compound & space group & system & expt. & method & remark & result \\
\hline
Mg$_{2}$Zn$_{2}$S$_{3}$Te & R3m & - & - & r²SCAN & - & effective mass of electrons 0.21 mₑ \\
In$_{2}$S$_{3}$ & Cc & ε = -4.5% along [010], all other strain components zero & - & PBEsol+D3 & - & directional harmonic mean hole mass ⟨1/m$_{h}$*⟩⁻¹ 0.949 mₑ \\
Ga$_{2}$Al$_{4}$P$_{5}$As & Cm & - & - & r²SCAN & - & directional harmonic mean hole mass ⟨1/m$_{h}$*⟩⁻¹ 0.333 mₑ \\
Fe$_{2}$Pt & Fd$\bar{3}$m & ++−− spin pattern & - & GGA-PBEsol & - & theoretical VBM–CBM gap 0.00 eV \\
Nb$_{2}$InO$_{6}$ & C2/m & 4 GPa & - & r²SCAN & - & N(E) within ~0.2 eV of E$_{F}$ 0.445 states/eV per atom \\
W3Ta2MoAl2 & Pm & - & - & HSE & - & volume 15.8 Å3/atom \\
Zr$_{2}$Ta$_{3}$NbN$_{2}$ & P4mm & ε$_{biax}$ = +1.6% in the (001) plane & - & N12 & - & N(E) within ~0.2 eV of E$_{F}$ 0.631 states/eV per atom \\
GePb$_{11}$ & P31m & - & - & revTPSS & doubtful: it includes the strain energy of another functional's geometry & formation energy per atom 0.44 eV per atom \\
Hg$_{3}$P$_{2}$ & P4$_{2}$/nmc & - & - & HSE & - & theoretical VBM–CBM gap 0.00 eV \\
Ti$_{5}$CrN$_{6}$ & C2/m & - & - & HSE & not the ground state; doubtful & volume 9.3 Å3/atom \\
AsCl$_{3}$ & R$\bar{3}$ & 4 GPa & - & HSE06+D3 & without LO-TO splitting & top zone-centre optical mode 406 cm⁻¹ \\
SrCuSeF & P4/nmm & ε$_{biax}$ = -0.75% in the (001) plane & unstrained SrCuSeF (P4/nmm): volume = 18.25 Å³/atom (diffraction) & r²SCAN & - & volume 18.1 Å3/atom \\